crystal, space group, case, theory, result, experimental value
Ti3Ir2CoAl3, "P-62m, hexagonal", -, SevenNet-l3i5 (machine-learned potential), "c44 52.24 GPa; VRH Poisson's ratio 0.382; speed of sound (longitudinal, polycrystalline) 5.652 km s⁻¹; polycrystalline transverse sound velocity 2.471 km s⁻¹; elastic Debye temperature θ_D 340.3 K", -
RuPd2NiGe2, "P-4m2, tetragonal", -, DFT (r2SCAN), DOS near E_F (about ±0.2 eV) 0.735 states/eV per atom, -
BaAgSeF, "P4/nmm, tetragonal", -, hybrid DFT (HSE06), theoretical bandgap energy 2.27 eV, -
SiS2, Pna21, +0.75% biaxial strain in the (001) plane, SCAN+rVV10, "elastic strain energy 0.474 meV per atom; average in-plane normal stress (+ tensile, − compressive) 0.589 GPa", -
zinc-blende GaP, F-43m, -, DFT (r2SCAN), G_VRH 58.26 GPa; isotropic Young's modulus in the Voigt–Reuss–Hill (VRH) scheme 143.3 GPa; c11 141.9 GPa; c12 61.83 GPa; c44 74.88 GPa, "shear modulus = 56.5 GPa, Young's modulus = 139 GPa (polycrystal, 298 K), C11 = 143.6 GPa (single crystal, Brillouin scattering), C12 = 62.53 GPa (zincblende, single crystal, 300 K, n-type, 1-8e16 cm-3), C44 = 70.33 GPa (single crystal, 300 K)"
V6RuMo, "P4/mmm, tetragonal", -, optB88-vdW, theoretical bandgap energy 0.00 eV, -
Zn2GeSiSb3P, "P1, triclinic", -, hybrid DFT (HSE06), volumetric mass density 5.069 g/cc; average nearest-neighbor distance ⟨d_NN⟩ 2.435 Å; a 5.916 Å; cell length b 5.967 Å; unit-cell edge length c 7.139 Å; mean distance d_avg of the 4 nearest atoms from the P site 2.363 Å, -
CoI3, "R-3, rhombohedral", pressurized to 1.5 GPa, DD-r²SCANH, theoretical bandgap energy 1.50 eV, -
CaAg5In, "I-4m2, tetragonal", -, DFT (LDA), enthalpy of formation -0.21 eV atom⁻¹, -
KTlS3, "Cmc21, orthorhombic", -, DFT (r2SCAN), directional harmonic mean hole mass ⟨1/m_h*⟩⁻¹ 1.200 m_e, -
AgInS2, P-4m2, -, BEEF-vdW, enthalpy of formation -0.47 eV atom⁻¹, -
CdAl4As4S, R3m, +1.5% biaxial strain in the (0001) plane, hybrid DFT (HSE06), theoretical bandgap energy 2.35 eV, -
InCrO2, R-3m, -, hybrid DFT (HSE06), net spin moment 0.75 μ_B/atom, -
LaBiAl2O6, "I4mm, tetragonal", -, DFT (r2SCAN), enthalpy of formation -2.93 eV atom⁻¹, -
AgAuSn8, "C222, orthorhombic", -, mBEEF, DOS near E_F (about ±0.4 eV) 0.424 states/eV per atom, -
hexagonal-diamond Ge, P63/mmc, +1.5% uniaxial strain along [1-100], Tersoff (force field), average volume per atom 22.8 Å³ per atom, "unstrained Ge (Fd-3m): volume = 22.63 Å³/atom (298 K, diffraction)"